Computed values

rhombohedral TiVWCo9 (space group R3m, no. 160) was studied in mBEEF, where its electronic density of states near the Fermi level (within about 0.4 eV) equals 0.797 states/eV per atom.

Within DFT-PBEsol, orthorhombic IrCo6Ti5 (space group Cmmm, no. 65) is found to have an electronic density of states near the Fermi level (within about 0.4 eV) of 0.916 states/eV per atom.

monoclinic Al2W2O7 (space group C2/m, no. 12) (lattice fixed to that of Al2Hf2O7) was studied in SCAN, where its electronic density of states near the Fermi level (within about 0.4 eV) equals 0.479 states/eV per atom.

orthorhombic TaRh (space group Pmma, no. 51) was studied in r2SCAN+rVV10, where its electronic density of states near the Fermi level (within about 0.4 eV) equals 0.775 states/eV per atom.

HfSnPt2Te8 (space group P2/m) was studied in rev-vdW-DF2, where its electronic density of states near the Fermi level (within about 0.4 eV) equals 0.416 states/eV per atom.

orthorhombic Zn3Ge (space group Immm, no. 71) was studied in vdW-DF, where its electronic density of states near the Fermi level (within about 0.4 eV) equals 0.285 states/eV per atom.

Within hybrid DFT (HSE06), Ti3TaSe8 (space group P-3m1) is found to have an electronic density of states near the Fermi level (within about 0.4 eV) of 0.256 states/eV per atom.

trigonal Ga2B4N5P (space group P3m1, no. 156) (lattice fixed to that of Al2B4N5P) was studied in DFT (LDA) (remark: doubtful), where its electronic density of states near the Fermi level (within about 0.4 eV) equals 0.199 states/eV per atom.

trigonal Hf3TiC2S2 (space group P-3m1, no. 164) (-1.2% (0001) biaxial strain) was studied in DFT (r2SCAN) (remark: doubtful: the average over energy may be far from the value at the Fermi level itself, and can even change the other way), where its electronic density of states near the Fermi level (within about 0.4 eV) equals 0.204 states/eV per atom.

AlB2-type CrB2 was studied in DFT-PBEsol, where its electronic density of states near the Fermi level (within about 0.4 eV) equals 0.681 states/eV per atom and its maximum local spin moment equals 1.127 μB. In experiments on it, the ordered moment is 0.5 μB (hexagonal C32 (AlB2-type), single crystal, for Cr, neutron scattering).

tetragonal Tl2CdPbS4 (space group P4_2/mcm, no. 132) was studied in DFT-PBEsol, where its electronic density of states near the Fermi level (within about 0.4 eV) equals 0.414 states/eV per atom and its relative energy vs. I-42m ordering equals 57.65 meV atom⁻¹.

Within DFT-PBEsol, rhombohedral Hg7S6Te (space group R-3m, no. 166) is found to have an electronic density of states near the Fermi level (within about 0.4 eV) of 0.385 states/eV per atom.

Within hybrid DFT (HSE06), trigonal SnGe8C7 (space group P3m1, no. 156) is found to have an electronic density of states near the Fermi level (within about 0.4 eV) of 0.170 states/eV per atom.

tetragonal CrIr2 (space group I4/mmm, no. 139) was studied in rSCAN, where its electronic density of states near the Fermi level (within about 0.4 eV) equals 0.925 states/eV per atom.

trigonal Al3HfRh8 (space group P3m1, no. 156) was studied in DFT-PBEsol, where its electronic density of states near the Fermi level (within about 0.4 eV) equals 0.827 states/eV per atom.

Within DFT-PBEsol, orthorhombic Ti6CrMn5 (space group Cmmm, no. 65) is found to have an electronic density of states near the Fermi level (within about 0.4 eV) of 1.292 states/eV per atom, a spin polarisation in the vicinity of the Fermi level of -2.98 %, a Hill-averaged shear modulus GH of 62.90 GPa, a VRH Young's modulus of 168.0 GPa, a maximum local spin moment of 1.450 μB and a ν (Hill average) of 0.336.